Calculations on rhombohedral Mg<sub>2</sub>InN (R-3m, no. 166) with PET-OMat-S (machine-learned potential) yield an incompressibility of 62 GPa.
Calculations on Ca3Ag7Zn2 (R-3m) with DFT (PBEsol) yield an elastic constant C<sub>33</sub> of 112.6 GPa, an elastic constant C<sub>44</sub> of 25.18 GPa, a ν<sub>H</sub> of 0.366, a polycrystalline P-wave velocity of 3.828 km s⁻¹, a v<sub>t</sub> (polycrystal) of 1.760 km s⁻¹ and a Θ<sub>D</sub> (elastic) of 217.4 K.
With hybrid DFT (HSE06), we obtain for the monoclinic Fe<sub>2</sub>Pd<sub>8</sub>Al (100) surface (C2/m, no. 12) (19.8-Å-thick slab) a theoretical band gap of 0.0 eV.
With MACE-MPA-0 (machine-learned potential), we obtain for rhombohedral Zr<sub>4</sub>V<sub>3</sub>Fe<sub>3</sub>W<sub>2</sub> (R-3m, no. 166) a formation energy per atom of -0.1 eV per atom.
Calculations on the (010) surface of Ca3Sc2HfAs6 (C2/m) (11.8 Å film) with DFT (PBEsol) yield a valence band maximum below the vacuum level of 4.1 eV.
With hybrid DFT (HSE06), we obtain for orthorhombic Sr<sub>4</sub>Au<sub>6</sub>AlGa (Fmm2, no. 42) a volume of 26 Å3/atom.
With LDA+U, we obtain for magnesium-site palladium in ilmenite magnesium metatitanate (on 1 of 8 sublattice sites) a M<sub>tot</sub> per cell of 1.999 μ_B and a highest spin magnetic moment among all atomic sites of 1.155 μ_B.
With optPBE-vdW, we obtain for the tetragonal Mg<sub>2</sub>Cd<sub>3</sub>Se<sub>2</sub>Te<sub>3</sub> (100) surface (I-4m2, no. 119) (6.7-Å-thick slab) (remark: doubtful: it includes the strain energy of another functional's geometry) a surface energy γ of 0.4 J/m².
With hybrid DFT (HSE06), we obtain for Zn substituting for Fe in MnFe2Ga3 (Cmmm) (1 in 12) a density of states within about 0.4 eV of the Fermi energy of 0.250 states/eV per atom, a degree of spin polarisation around E<sub>F</sub> of 5.75 %, a M<sub>tot</sub> per cell of 2.902 μ_B and a highest spin magnetic moment among all atomic sites of 3.927 μ_B.
With rVV10, we obtain for LaCr6S8 (R-3) a density of states within about 0.4 eV of the Fermi energy of 0.463 states/eV per atom.
Calculations on GaSb (P42/mnm) with DFT (r2SCAN) yield an average distance from each atom to its closest neighbor of 2.643 Å, an a-axis lattice constant of 7.496 Å, a unit-cell edge length c of 4.342 Å and an avg. distance from Sb to its 4 NNs of 2.663 Å.
Calculations on titanium-site iridium in L12 titanium trialuminide (dopant: Ir, 25%) with DFT (r2SCAN) yield a ⟨d<sub>NN</sub>⟩ (dopant site, 12-fold coordination) of 2.890 Å and a relative change in volume per atom of 1.863 %.
Calculations on tetragonal TiVC (I-4m2, no. 119) with r2SCAN+D3(BJ)-ATM yield a density of states within about 0.4 eV of the Fermi energy of 0.571 states/eV per atom.
With DFT (LDA), we obtain for a nanosheet of monoclinic Ga<sub>2</sub>TeS (C2/m, no. 12) (2L) a valence band maximum below the vacuum level of 5.3 eV.
With DFT (PBEsol), we obtain for rhombohedral VCo<sub>2</sub>Si<sub>3</sub> (R3m, no. 160) an incompressibility of 197 GPa.
With DFT (PBEsol), we obtain for silver-site rhodium in chalcopyrite silver gallium diselenide (I-42d, no. 122) (on 1 of 8 sublattice sites) (remark: doubtful) a M<sub>tot</sub> per cell of 1.111 μ_B and a highest spin magnetic moment among all atomic sites of 0.604 μ_B.
With r2SCAN+D3(BJ), we obtain for a neutral selenium self-interstitial in monoclinic Ta<sub>2</sub>W<sub>2</sub>S<sub>3</sub>Se<sub>5</sub> (Pm, no. 6) (supercell of 24 atoms) (remark: doubtful: the cells may differ in a second way, such as a distortion that only some of them made, so their differences needn't come from the stated change) a density of states within about 0.4 eV of the Fermi energy of 0.298 states/eV per atom.
Calculations on trigonal InGaGe<sub>2</sub>Te<sub>6</sub> (P312, no. 149) with SCAN+rVV10 yield an E<sub>mix</sub> (ref. InGeTe<sub>3</sub> and GaGeTe<sub>3</sub>, both P-31m) of 1.783 meV atom⁻¹.
Calculations on a neutral nickel vacancy in orthorhombic Na<sub>2</sub>NiVF<sub>7</sub> (Imma, no. 74) (supercell of 44 atoms) with r2SCAN+rVV10 (remark: not the ground state) yield a M<sub>tot</sub> per cell of 12 μ_B and a highest spin magnetic moment among all atomic sites of 1.750 μ_B.
Calculations on hafnium-site lead in cubic Hf<sub>6</sub>Zr<sub>2</sub>N (Fm-3m, no. 225) (on 1 of 24 sublattice sites) with vdW-DF3-opt1 (remark: doubtful: it includes the strain energy of another functional's geometry) yield a substitutional energy of 0.7 eV.
Calculations on a neutral titanium antisite on the zinc site in tetragonal Ti<sub>4</sub>Zn (I4/mmm, no. 139) (supercell of 25 atoms) with DFT (r2SCAN) yield a mean radial displacement of the defect's first coordination shell (positive outward) of 0.007 Å and a maximum host-atom displacement of 0.054 Å.
When Cs2Li3I5 (C2/m) is measured, a = 16.668, b = 4.721, c = 10.987 Å (on the paper's own axes). Calculations on monoclinic Cs<sub>2</sub>Li<sub>3</sub>I<sub>5</sub> (C2/m, no. 12) with hybrid DFT (HSE06) yield an a-axis lattice constant of 16.84 Å, a b-axis lattice constant of 4.735 Å, a unit-cell edge length c of 11.05 Å and a conventional unit cell angle β of 115.2 degrees.
With r2SCAN+D3(BJ), we obtain for sulfur-site bromine (site 1 of 2) in trigonal Hf<sub>3</sub>ZrS<sub>2</sub>Se<sub>6</sub> (P3m1, no. 156) (on 1 of 8 sublattice sites) (remark: doubtful: the moment doesn't fit the electron count, so bands are partly filled on this k-mesh) a M<sub>tot</sub> per cell of 0.531 μ_B and a highest spin magnetic moment among all atomic sites of 0.088 μ_B.
With r2SCAN+SOC, we obtain for the (100) surface of Pt5Zn2Al (Pbam) (5.4 Å film) an E<sub>vac</sub> − E<sub>F</sub> of 4.8 eV.
With DFT (r2SCAN), we obtain for sulfur-site selenium (site 1 of 3) in monoclinic Li<sub>5</sub>GaS<sub>4</sub> (P2<sub>1</sub>/m, no. 11) (on 1 of 16 sublattice sites) a theoretical largest energy gap near the Fermi level of 3.319 eV and a theoretical HOMO-LUMO gap of 3.319 eV.
Calculations on the rhombohedral AgAl<sub>7</sub> (11-20) surface (R-3m, no. 166) (5.7-Å-thick slab) with SOGGA yield an E<sub>vac</sub> − E<sub>F</sub> of 4.2 eV.
With hybrid DFT (HSE06), we obtain for the cubic CsVCl<sub>6</sub> (110) surface (F-43m, no. 216) (7.1-Å-thick slab) a theoretical E<sub>g</sub>^dir of 2.216 eV.
Calculations on monoclinic Ga<sub>2</sub>Al<sub>10</sub>AsP<sub>7</sub>Sb<sub>4</sub> (Cm, no. 8) with DFT (PBEsol) yield an E<sub>mix</sub> (ref. GaAl<sub>5</sub>As<sub>4</sub>Sb<sub>2</sub> and GaAl<sub>5</sub>P<sub>4</sub>Sb<sub>2</sub>, both P3m1) of 2.575 meV atom⁻¹.
With r2SCAN+D3(BJ), we obtain for a nanosheet of monoclinic HfTaSSe<sub>3</sub> (Pm, no. 6) (1L) a formation energy per atom of -1.2 eV per atom.
With hybrid DFT (HSE06), we obtain for the rhombohedral Hf<sub>2</sub>Ti<sub>2</sub>C<sub>3</sub>N (11-20) surface (R-3m, no. 166) (7.9-Å-thick slab) a theoretical band gap of 0.0 eV.
With PET-OMat-S (machine-learned potential), we obtain for tetragonal MoNiAu<sub>2</sub> (P4mm, no. 99) a formation energy per atom of 0.1 eV per atom.
Calculations on the trigonal Sc<sub>2</sub>AuGa<sub>3</sub> (11-20) surface (P3m1, no. 156) (8.6-Å-thick slab) with DFT (PBEsol) yield a density of states within about 0.2 eV of the Fermi energy of 0.721 states/eV per atom.